{"compound": "TiS", "space_group": "P63/mmc", "method": "DFT-HSE06", "cell volume per atom [Å³/atom]": 14.4, "experiment": "volume 15.18 Å³/atom (diffraction)"}
{"compound": "SrLi2O2", "space_group": "I41/amd", "method": "MACE-MPA-0 (machine-learned potential)", "bulk elastic modulus [GPa]": 61}
{"compound": "Ca2Pb4Te3Se3", "space_group": "Pmmm", "system": "periodic 1/1 multilayer", "method": "DFT-r2SCAN", "theoretical energy band gap [eV]": 1.14}
{"compound": "TiMoCN", "space_group": "P-3m1", "method": "PET-OMat-S (machine-learned potential)", "heat of formation [eV atom⁻¹]": -0.57}
{"compound": "CaYSeS", "space_group": "P4/mmm", "system": "periodic 3/3 multilayer", "method": "DFT-HSE06", "density of states within about 0.4 eV of the Fermi energy [states/eV per atom]": 0.266}
{"compound": "Mg2Zn2SSe3", "space_group": "Cm", "method": "PET-OMAD-S (machine-learned potential)", "cell volume per atom [Å³/atom]": 23.4}
{"compound": "Sr2MgZnP2F2", "space_group": "P21/m", "system": "periodic 2/2 multilayer", "method": "DD-r2SCANH", "median optical transition energy E_med [eV]": 5.913}
{"compound": "BeMgCdSSe2", "space_group": "Pmm2", "system": "1 + 1 superlattice", "method": "DFT-PBEsol", "cell volume per atom [Å³/atom]": 22.2}